CoPdSi2 (P21) was studied in PET-OMat-S (machine-learned potential), where its formation energy equals -0.41 eV per atom.
Within PBEsol, Ru2SnSi (P-6m2) is found to have a volume of 17.3 Å³ per atom.
monoclinic C4 Ta3 W1 (C2/m, No. 12) (biaxially strained by -3% in the (001) plane) was studied in PBE, where its density of states within about 0.2 eV of the Fermi level equals 0.289 states/eV per atom, its energy relative to the unstrained cell equals 48.75 meV/atom and its mean in-plane stress, positive in tension equals -23.93 GPa.
tetragonal B1 C2 Tl2 (I4/mmm, No. 139) was studied in PET-MAD-S 1.6 (machine-learned potential), where its lowest optical phonon at the zone centre (negative if imaginary) equals 44.01 cm⁻¹.
Within PBEsol+D3, a 2D slab of Sb₂S₃ (antimony trisulfide) (strained +1% along both in-plane axes) is found to have an ionization energy of 5.97 eV.
Within PBEsol, tetragonal NbO₂ (niobium dioxide) (I4₁/amd, No. 141) ([110] axis strained uniaxially by -1%) is found to have a density of states within about 0.2 eV of the Fermi level of 0.243 states/eV per atom, an energy relative to the unstrained cell of 0.924 meV/atom and a uniaxial stress, positive in tension of -2.385 GPa.
As measured, unstrained ZnS (F-43m) has an electronic permittivity of 5.13. Within PBE, 2H-zinc sulfide (biaxially strained by -1% in the (0001) plane) is found to have a lowest optical phonon at the zone centre (negative if imaginary) of 68.64 cm⁻¹ and a mean electronic relative permittivity of 5.847.
Within LDA, monoclinic Ti1 W3 (P2/m, No. 10) ([001] axis strained uniaxially by -1.5%) is found to have a density of states within about 0.2 eV of the Fermi level of 0.819 states/eV per atom, an energy relative to the unstrained cell of 2.954 meV/atom and a uniaxial stress, positive in tension of -4.260 GPa.